Calculated properties

SevenNet-l3i5 (machine-learned potential) run on Fe1 In1 La2 O6 (R-3, no. 148), at the lattice parameters of La2GaFeO6 (remark: without LO-TO splitting) finished: ω_max(Γ) = 819 cm^-1
r²SCAN run on Cr1 F6 Hg1 (R-3, no. 148) (remark: without LO-TO splitting) finished: ω_max(Γ) = 614 cm^-1
r²SCAN run on Hg3 Se7 Zn4 (R3, no. 146) (remark: without LO-TO splitting) finished: ω_max(Γ) = 211 cm^-1
DFT-LDA run on Cu1 K4 O2 S1 Tl1 (P4/mmm, no. 123) (remark: without LO-TO splitting) finished: ω_max(Γ) = 633 cm^-1
PET-OMAD-S (machine-learned potential) run on CdO (R3m) (remark: without LO-TO splitting) finished: ω_max(Γ) = 446 cm^-1; vs experimental value: CdO (rocksalt, Fm-3m): highest zone-centre phonon 262 cm⁻¹ (infrared measurements)
PET-OMAD-S (machine-learned potential) run on BaTe (barium monotelluride) (P63/mmc, no. 194) (remark: without LO-TO splitting) finished: ω_max(Γ) = 120 cm^-1
HSE run on Ba2ZnGe (Fm-3m) (remark: without LO-TO splitting) finished: ω_max(Γ) = 104 cm^-1
r²SCAN run on orthorhombic barium silicide (Pnma, no. 62), [001] axis strained uniaxially by +1.5% (remark: without LO-TO splitting) finished: ω_max(Γ) = 505 cm^-1; vs experimental value: BaSi2 (orthorhombic, Pnma): highest zone-centre phonon 486 cm⁻¹ (film, Raman microscopy)
r²SCAN run on LuScAs2O8 (I-4m2) (remark: without LO-TO splitting) finished: ω_max(Γ) = 915 cm^-1
rVV10 run on Ag1 F12 Ta2 (P-1, no. 2) (remark: without LO-TO splitting) finished: ω_max(Γ) = 693 cm^-1
HSE03 run on Cr1 Rh1 (Pmma, no. 51) (remark: without LO-TO splitting) finished: ω_max(Γ) = 265 cm^-1
SevenNet-l3i5 (machine-learned potential) run on MgSnZn3O5 (Imm2) (remark: without LO-TO splitting) finished: ω_max(Γ) = 530 cm^-1